DFT results

Calculations on trigonal In3Ga3Se5Te (space group P3m1, trigonal) with r2SCAN+D3(BJ) yield a computed largest energy gap near the Fermi level of 0.741 eV and a computed HOMO-LUMO energy gap ΔEHL of 0.741 eV.

With PBE0, we obtain for substitutional Fe on the Mn site in triclinic Cs2MnSnTe4 (space group P-1, triclinic) (1 in 4) a computed largest energy gap near the Fermi level of 2.292 eV, a computed HOMO-LUMO energy gap ΔEHL of 2.292 eV, a total magnetization of the cell of 19 μB and a largest single-site spin moment (m_max) of 4.466 μB.

Calculations on substitutional Te on the S site (site 2 of 3) in monoclinic Sn4Ge4S3Se5 (space group Pm, monoclinic) (1 in 6) with HSE06 yield a computed largest energy gap near the Fermi level of 1.253 eV and a computed HOMO-LUMO energy gap ΔEHL of 1.253 eV.

With WC, we obtain for a neutral Cd-site vacancy (site 1 of 2) in orthorhombic Mg3Cd3Zn2O8 (space group Amm2, orthorhombic) (32-atom cell) (remark: doubtful: the moment doesn't fit the electron count, so bands are partly filled on this k-mesh) a computed largest energy gap near the Fermi level of 0.855 eV and a computed HOMO-LUMO energy gap ΔEHL of 0.000 eV.

With GW (G0W0 from r2SCAN), we obtain for substitutional Ge on the S site (site 4 of 6) in triclinic NbS3 (1 in 24) a computed largest energy gap near the Fermi level of 0.821 eV and a computed HOMO-LUMO energy gap ΔEHL of 0.821 eV. As measured, undoped NbS3 (P-1) has a band gap of 1.0 eV (photoconduction edge).

Calculations on Al substituting for Hg in CdHgZn2Te4 (space group Cm) (1 in 4) with r²SCAN yield a computed largest energy gap near the Fermi level of 0.777 eV and a computed HOMO-LUMO energy gap ΔEHL of 0.000 eV.

With AK13, we obtain for Cd5S2Se3 (space group Cm) a computed largest energy gap near the Fermi level of 2.129 eV and a computed HOMO-LUMO energy gap ΔEHL of 2.129 eV.

Calculations on substitutional Pb on the Cu site in tetragonal Cu2ZnBr4 (space group P-42m, tetragonal) (1 in 8) with HSE06 yield a computed largest energy gap near the Fermi level of 2.216 eV, a computed HOMO-LUMO energy gap ΔEHL of 0.315 eV, a total magnetization of the cell of 0.999 μB and a largest single-site spin moment (m_max) of 0.285 μB.

With HSE06, we obtain for substitutional Te on the Cu site in chalcopyrite CuBSe2 (1 in 10) a computed largest energy gap near the Fermi level of 0.940 eV, a computed HOMO-LUMO energy gap ΔEHL of 0.892 eV, a total magnetization of the cell of 1 μB and a largest single-site spin moment (m_max) of 0.326 μB.

With HSE06, we obtain for Si5Ge4Sn (space group C2) (remark: doubtful: differences from other cells or methods may come from unequal k-meshes, smearings or other settings) a computed largest energy gap near the Fermi level of 0.952 eV.

Calculations on a neutral Ga-site vacancy in trigonal Mg2Ga2S5 (space group P-3m1, trigonal) (36-atom cell) with rVV10 (remark: doubtful) yield a computed largest energy gap near the Fermi level of 0.314 eV.

With HSE06, we obtain for monoclinic CdHg4ZnS6 (space group Cm, monoclinic) a computed largest energy gap near the Fermi level of 1.095 eV and a computed HOMO-LUMO energy gap ΔEHL of 1.095 eV.